Simulation summary

PBE run on GeHfO2S [P4/mmm] (remark: doubtful) finished: directional harmonic mean hole mass ⟨1/m_h*⟩⁻¹ = 1.817 m_0
PBE run on SnGeSi [P3m1] finished: ΔE_f = 0.1 eV atom⁻¹
HSE06 run on Ge2ZrTiO6 [I4mm] finished: calculated lowest direct bandgap = 3.778 eV
PBE+D3(BJ) run on 1T-HfS2 [P-3m1] finished: cell volume per atom = 22 Å3/atom
revPBE run on tin telluride (SnTe), two-dimensional crystal finished: electron affinity χ = 3.3 eV
r²SCAN run on intermetallic Cu2PdSn [P2_1/m], (001) plane strained biaxially by +1% finished: cell volume per atom = 15 Å3/atom
PET-MAD-S 1.6 (machine-learned potential) run on Na2LiAs3S6 [P2/m] finished: cell volume per atom = 18 Å3/atom
PBEsol run on ZnSiO3 [R32], ε = +4.5% along [11-20], all other strain components zero finished: CBM effective mass = 0.30 m_0
PBE run on LuCoTeSe [P3m1], in the unit cell of ScCoTeSe finished: density of states N(E) averaged over approximately E_F ± 0.2 eV = 0.648 states/eV per atom, Fermi-surface average of v_F = 3.491 10⁵ m/s
r2SCAN+D3(BJ) run on Ga3PAs2 [P3m1] finished: calculated lowest direct bandgap = 1.018 eV
PBE run on titanium manganese oxide (TiMn3O6) [R3] finished: density = 4.869 g/cm³, mean nearest-neighbour distance = 1.940 Å, a = 5.064 Å, lattice parameter c = 14.22 Å, average distance from the Mn site to its 6 nearest neighbors = 2.081 Å
SevenNet-0 (machine-learned potential) run on SnGe6Pb [P3m1] (remark: without LO-TO splitting) finished: ω_max(Γ) = 200 1/cm
PET-MAD-S 1.6+D3(BJ) (machine-learned potential) run on LaAgSeTe [R3m], at 2 GPa (remark: doubtful: the cells may differ in a second way, such as a distortion that only some of them made, so their differences needn't come from the stated change) finished: cell volume per atom = 28 Å3/atom
PBEsol run on tungsten cobalt nickel silicide (WCo2Ni2Si7) [R3m], (0001) plane strained biaxially by +1% finished: a = 3.811 Å, lattice parameter c = 37.94 Å, density = 6.426 g/cm³, mean nearest-neighbour distance = 2.317 Å, minimum first-shell distance around W = 2.344 Å, maximum first-shell bond length around tungsten = 2.734 Å
PET-OMAD-S+D3(BJ) (machine-learned potential) run on barium hafnium oxide (Ba2HfO4) [I4/mmm] finished: cell volume per atom = 16 Å3/atom
PET-OMAD-S (machine-learned potential) run on MoAl2 [I41/amd], -1% biaxial strain in the (001) plane finished: energy relative to the unstrained structure = 1.911 meV per atom, ⟨σ_∥⟩ (tension positive) = -2.080 GPa
PBEsol run on barium zirconium tin oxide (Ba3Zr2SnO9) [P4/mmm] finished: directional harmonic mean hole mass ⟨1/m_h*⟩⁻¹ = 1.276 m_0
r²SCAN run on Y3TiO6 [P-62m] finished: ΔE_f = -3.5 eV atom⁻¹
EAM (force field) run on FeCo2Ni [C2/m], +3% uniaxial strain along [010] finished: energy relative to the unstrained structure = 3.566 meV per atom, σ (uniaxial, tension positive) = 2.894 GPa
PBE run on hafnium zirconium niobium nitride (Hf2ZrNb2N5) [R-3m], (0001) plane strained biaxially by +1% finished: a = 3.207 Å, lattice parameter c = 38.79 Å, density = 10.15 g/cm³, mean nearest-neighbour distance = 2.249 Å, minimum first-shell distance around N = 2.236 Å, maximum first-shell bond length around nitrogen = 2.320 Å
LDA run on Bi2Sb2Se3STe2 [Cm] finished: ΔE_f = -0.2 eV atom⁻¹
LDA run on β-In2Se3 [R-3m] finished: cell volume per atom = 24 Å3/atom [lab value: volume = 27.85 Å³/atom (diffraction)]
PBEsol run on tetragonal perovskite KNbO3, uniaxially strained by -2.25% along [110] finished: energy relative to the unstrained structure = 5.133 meV per atom, σ (uniaxial, tension positive) = -5.672 GPa
PBEsol run on NaBaTiBiO6 [F-43m], uniaxially strained by -2% along [001] finished: energy relative to the unstrained structure = 4.918 meV per atom, σ (uniaxial, tension positive) = -5.858 GPa